| Compound | Symmetry | System | expt. | Method | Remark | Result |
|---|---|---|---|---|---|---|
| Al2O3 | Pbcn | V substituting for Al, 1 in 16 | - | r2SCAN | doubtful: two programs disagree under PBEsol | highest spin moment of any atom 1.600 μB |
| Ag₂B₂MnO₆ | R3̄, #148 | - | - | r2SCAN | - | highest spin moment of any atom 2.867 μB |
| hexagonal perovskite cesium trichlorovanadate(II) | - | (112̄0) surface plane, 14.4 Å film | - | HSEsol | not the ground state | highest spin moment of any atom 2.636 μB |
| Nb₂Cu₃O₈ | P1̄, #2 | - | ordered moment = 0.69 μB (triclinic, polar helicoidal magnetic phase, powder, for Cu, 1.6 K) | SOGGA11 | not the ground state; doubtful: the moment doesn't fit the electron count, so bands are partly filled on this k-mesh | highest spin moment of any atom 0.613 μB |
| MnSb₂S₄ | P1̄, #2 | - | - | r2SCAN | not the ground state | highest spin moment of any atom 4.453 μB |
| Mn₂Rb₃Br₇ | I4/mmm, #139 | - | - | r2SCAN | not the ground state | highest spin moment of any atom 4.616 μB |
| MnCs₂Br₆ | Fm3̄m, #225 | (111) surface plane, 12.2 Å film | - | r2SCAN | - | highest spin moment of any atom 3.265 μB |
| IrFr₃F₆ | Fm3̄m, #225 | neutral oxygen interstitial, 30-atom cell | - | PBEsol | doubtful: differences from other cells or methods may come from unequal k-meshes, smearings or other settings | highest spin moment of any atom 0.942 μB |
| TbBa₂SbO₆ | Fm3̄m, #225 | (110) surface plane, 8.9 Å film | - | HSEsol | - | highest spin moment of any atom 5.873 μB |
| Na4NiPdCr2F14 | C2/m | - | - | HSE06 | - | highest spin moment of any atom 2.377 μB |
| spinel nickel orthogermanate | - | - | ordered moment = 2.2 μB (cubic, for Ni, 4.2 K) | BEEF-vdW | - | highest spin moment of any atom 1.573 μB |
| Al₁₅Cd₄GeAs₁₆S₄ | R3m, #160 | - | - | LDA | doubtful: the moment doesn't fit the electron count, so bands are partly filled on this k-mesh | highest spin moment of any atom 0.129 μB |
| Sr2CuF6 | Cmce | neutral Sr vacancy, 36-atom cell | - | r2SCAN | - | highest spin moment of any atom 0.435 μB |
| YRuO3 | Pnma | - | ordered moment = 0.33 μB (for Ru, 1.7 K, neutron powder diffraction) | HSE06 | - | highest spin moment of any atom 0.701 μB |
| SrNi2ZnF8 | Cmmm | (010) surface, 10.5 Å film | - | HSEsol | - | highest spin moment of any atom 1.797 μB |
| BiHgCsF₆ | P312, #149 | neutral fluorine vacancy, 27-atom cell | - | PBEsol | doubtful: the result may have an error that comes from the set-up or the analysis | highest spin moment of any atom 0.250 μB |
| VZr₄Hf₃N₈ | R3̄m, #166 | - | - | HSE06 | - | highest spin moment of any atom 2.094 μB |
| Pt₃MnO₈ | R3̄m, #166 | 2D form, 2 layers | - | PBEsol+SOC | not the ground state | highest spin moment of any atom 2.803 μB; highest atom-resolved orbital moment mL in absolute value 0.025 μB |
| FeRb₂Se₂O₆ | R3̄m, #166 | - | - | r2SCAN | - | highest spin moment of any atom 3.599 μB |
| Sr3Fe2CoO9 | P-3m1 | Ta substituting for Sr (site 1 of 2), 1 in 9 | - | HSE06 | - | highest spin moment of any atom 3.449 μB |
| LaNiO3 | R-3c | (11-20) surface, 5.4 Å film | - | r2SCAN | - | highest spin moment of any atom 0.876 μB |
| akimotoite (magnesium metasilicate) | - | tungsten replacing silicon, 1 in 8 | - | PBEsol | doubtful: differences from other cells or methods may come from unequal k-meshes, smearings or other settings | highest spin moment of any atom 0.993 μB |
| dicesium uranium hexabromide (Cs₂UBr₆) | Fm3̄m, #225 | (111) surface plane, 19.1 Å film | - | PBEsol | - | highest spin moment of any atom 1.926 μB |
| Pd₂MnO₆ | P3̄1m, #162 | - | - | LDA | - | highest spin moment of any atom 2.622 μB; orientationally averaged effective hole mass (harmonic average) 3.678 m_0 |
| GdTlSe2 | R-3m | (11-20) surface, 8.3 Å film | - | HSEsol | - | highest spin moment of any atom 6.900 μB |
| AlMnSi | Pnma, #62 | (010) surface plane, 9.1 Å film | - | LDA | - | highest spin moment of any atom 3.324 μB |
| MoNbS₃Se | Cm, #8 | - | - | HSE12 | - | highest spin moment of any atom 0.410 μB |
| VMg₅O₆ | C2/m, #12 | (010) surface plane, 13.4 Å film | - | mBEEF | - | highest spin moment of any atom 2.666 μB |
| copper(II) metasilicate (CuSiO₃) | Pmma, #51 | - | - | LDA+U | not the ground state | highest spin moment of any atom 0.734 μB |
| thallium cobalt trichloride (TlCoCl₃) | P6₃/mmc, #194 | (101̄0) surface plane, 5.9 Å film | - | HSE06 | - | highest spin moment of any atom 2.701 μB |
| InCrO3 | Pnma | - | ordered moment = 2.5 μB (for Cr, at 1.5 K, by neutron diffraction, on a polycrystal) | vdW-DF2 | not the ground state | highest spin moment of any atom 2.760 μB |
| potassium monouranate (K₂UO₄) | I4/mmm, #139 | neutral potassium vacancy, 35-atom cell | - | r2SCAN | - | highest spin moment of any atom 0.054 μB |